{"formula": "Zr₂CN", "sg": "No. 166", "case": "(112̄0) facet, film 6.5 angstroms in thickness", "xc": "MACE-MPA-0 (machine-learned potential)", "surface formation energy [J m-2]": 2.76}
{"formula": "SnS₂ (tin sulfide)", "sg": "No. 137", "xc": "PBE+D3(BJ)", "cell length a [Å]": 3.770, "c-axis lattice parameter [Å]": 10.73, "ρ [g/cm^3]": 3.979, "mean distance to the closest neighbouring atom [Å]": 2.430, "mean Sn–neighbor distance (4 nearest neighbors) [Å]": 2.430, "experiment": "SnS2 (α): density 4.5 g/cm³"}
{"formula": "Bi2Te2Se", "sg": "R3m", "case": "neutral Te-on-Se antisite, 35-atom cell, from the pure elements", "xc": "PET-OMat-S (machine-learned potential)", "remark": "doubtful: it includes the strain energy of another functional's geometry", "E_form [eV]": 0.35}
{"formula": "gamma-SnF₂", "sg": "No. 92", "xc": "GGA-PBEsol", "mean atomic volume [Å³/atom]": 17.4, "experiment": "SnF2 (P212121): volume 18.11 Å³/atom (diffraction)"}
{"formula": "MnFeNi intermetallic", "sg": "No. 156", "xc": "GGA-PBEsol", "Debye temperature (elastic) [K]": 605.3}
{"formula": "WAsBr", "sg": "No. 186", "xc": "PET-MAD-S 1.6+D3(BJ) (machine-learned potential)", "Hill-averaged shear modulus GH [GPa]": 22.29, "Young's modulus (Voigt–Reuss–Hill average) [GPa]": 58.20, "elastic tensor component C11 [GPa]": 158.8, "elastic tensor component C12 [GPa]": 51.42, "elastic tensor component C13 [GPa]": 17.16, "elastic tensor component C33 [GPa]": 48.08}
{"formula": "Te₃Se₅", "sg": "No. 221", "xc": "LDA", "computed band gap Eg [eV]": 0.00}
{"formula": "Pd4Al3Si", "sg": "R3", "xc": "GGA-PBE", "remark": "doubtful", "density of states within about 0.4 eV of the Fermi energy [states/eV per atom]": 0.218}
{"formula": "YAlO₃ (yttrium aluminum oxide)", "sg": "No. 167", "xc": "BLYP", "mean atomic volume [Å³/atom]": 10.8, "experiment": "YAlO3 (P63/mmc): volume 12.34 Å³/atom (diffraction)"}
{"formula": "ordered Sn₀.₅Ge₀.₅Se₂", "sg": "No. 164", "case": "Bi at the Sn position (Bi_Sn), 1-in-4 replacement", "xc": "vdW-DF", "density of states within about 0.4 eV of the Fermi energy [states/eV per atom]": 0.328}
{"formula": "Nb2AsP", "sg": "Imm2", "xc": "LDA", "density of states within about 0.2 eV of the Fermi energy [states/eV per atom]": 0.184, "average vF [10⁵ m/s]": 3.066}
{"formula": "InGaBi2", "sg": "P3m1", "case": "(11-20) surface, 6.9 Å film", "xc": "GGA-PBE", "remark": "doubtful: it includes the strain energy of another functional's geometry", "surface formation energy [J m-2]": 0.23}
{"formula": "CsTlClI", "sg": "No. 99", "xc": "PET-OMat-S+D3(BJ) (machine-learned potential)", "mean atomic volume [Å³/atom]": 45.4}
{"formula": "ordered AlP₀.₆As₀.₄", "case": "(100) thin film, thickness ≈ 8 Å, indexed as {110} in the underlying cubic cell, N substituted for the outermost As", "xc": "HSE06", "IP [eV]": 5.66}
{"formula": "Ti₂CuAl₃ intermetallic", "sg": "No. 8", "xc": "SevenNet-0 (machine-learned potential)", "Hill-averaged shear modulus GH [GPa]": 26.69, "Young's modulus (Voigt–Reuss–Hill average) [GPa]": 74.07, "VRH Poisson's ratio": 0.388, "longitudinal wave speed cL in a polycrystal [km/s]": 5.781, "vt (polycrystal) [km/s]": 2.477, "Debye temperature (elastic) [K]": 335.8}
{"formula": "Bi2Te2S", "case": "neutral Te vacancy in a sheet, 35-atom cell", "xc": "GGA-PBEsol", "electron affinity χ [eV]": 4.48}
{"formula": "brookite TiO₂", "case": "(010) facet, film 4.6 angstroms in thickness", "xc": "GGA-PBE", "IP [eV]": 8.08, "experiment": "TiO2 (phase not stated): ionisation energy 7.3 eV"}
{"formula": "ZrSSe", "sg": "No. 156", "case": "nanosheet, number of layers: 2", "xc": "PBE+D3(BJ)", "electron affinity χ [eV]": 5.25}
{"formula": "TiAl₄ intermetallic", "case": "(100) thin film, thickness ≈ 11 Å, indexed as {210} in the underlying cubic cell, Ga substituted for the outermost Al", "xc": "AM05", "density of states within about 0.2 eV of the Fermi energy [states/eV per atom]": 0.567}
{"formula": "Mo₂N (molybdenum nitride)", "sg": "No. 194", "case": "neutral C interstitial (Cᵢ), 24-atom host supercell", "xc": "AM05", "density of states within about 0.4 eV of the Fermi energy [states/eV per atom]": 0.525}
{"formula": "B2 YCu", "case": "(110) facet, film 14.8 angstroms in thickness", "xc": "GGA-PBE", "surface formation energy [J m-2]": 1.05}
{"formula": "CoFe intermetallic", "case": "(001) thin film, thickness ≈ 8 Å, indexed as {110} in the underlying cubic cell, Mn substituted for the outermost Fe", "xc": "AM05", "density of states within about 0.2 eV of the Fermi energy [states/eV per atom]": 1.968, "electron spin polarization in an energy window around EF [%]": -8.88, "largest single-site spin moment (m_max) [μ_B]": 2.444}
{"formula": "MgZrSb₂ (magnesium zirconium antimonide)", "sg": "No. 166", "case": "(112̄0) facet, film 8.1 angstroms in thickness", "xc": "PET-MAD-S 1.6 (machine-learned potential)", "surface formation energy [J m-2]": 0.80}
{"formula": "Cu₂TlTe₂ (copper thallium telluride)", "sg": "No. 139", "case": "(100) facet, film 7.8 angstroms in thickness", "xc": "r²SCAN", "density of states within about 0.2 eV of the Fermi energy [states/eV per atom]": 0.528}